Calculated properties

Sr5In4Ga (P4/mmm) | r²SCAN | density of electronic states at εF 0.51 per eV per atom
Li3CrO4 (P212121) | r²SCAN+U | B/G 2.08 | longitudinal acoustic velocity 6.42 km s⁻¹ | transverse speed of sound 3.47 km s⁻¹ | mean sound speed 3.88 km s⁻¹ | Debye temperature 525 K | minimum lattice thermal conductivity 1.5 W/(m·K)
CaFeO(AsO4) (P212121) | r²SCAN+U | maximum spin moment within an atomic sphere 3.83 Bohr magnetons | avg. spin splitting (VBM − 1 eV to VBM) 0.012 eV | avg. spin splitting (CBM to CBM + 1 eV) 0.004 eV | stabilization energy of the best altermagnetic state over the best competing magnetic state 5.3 meV per magnetic atom
PtAu14Zn (Amm2) | r²SCAN | V/N 17.2 A^3/atom
C2H6MnO6 (P21/c) | r²SCAN+U+rVV10 | density of states effective mass for electrons 5.8 m0 | effective DOS Nc (T = 300 K) 3.5e+20 cm⁻³ | spacing of the two lowest conduction bands in the spin channel of the CBM 0.05 eV | mdh* 24 m0 | VB effective density of states at 300 K 3e+21 cm⁻³ | E(VB) − E(VB−1) in the spin channel of the valence-band maximum 0.00 eV
PuTe3 (Cmcm) | r²SCAN+rVV10 | magnetic polarization J 0.46 T | electron spin polarisation at εF 54 %
ZrCo4Rh (F-43m) | r²SCAN | density of electronic states at εF 0.62 per eV per atom
NaMgAlH6 (P42nm) | HSE | theoretical electronic band gap 3.88 eV
CrMn5Fe2 (I4/mmm) | r²SCAN with spin–orbit coupling | magnetic anisotropy constant K -1.70 MJ/m³ | E_MCA -0.14 meV per magnetic atom | spin contribution to the magnetization 1.20 T
NaBa2CeSe4 (P2/m) | r²SCAN+rVV10 shifted to the HSE06 gap | refractive index n (λ → ∞) 2.17 | high-frequency dielectric constant 4.72 | refractive index at a wavelength of 589 nm 2.27 | double refraction at long wavelengths 0.071 | optical birefringence at 589 nm 0.092 | photon energy at which the direct absorption coefficient reaches 1 μm⁻¹ 3.70 eV
Ba2SrSn2As4 (C2/m) | r²SCAN+rVV10 | theoretical band gap in the presence of spin-orbit coupling 0.00 eV
Ru2TiSi (Fm-3m) | HSE | theoretical Eg^dir 1.25 eV | theoretical band gap in the presence of spin-orbit coupling 0.70 eV [experimental value: band gap 0.24 eV (polycrystal)]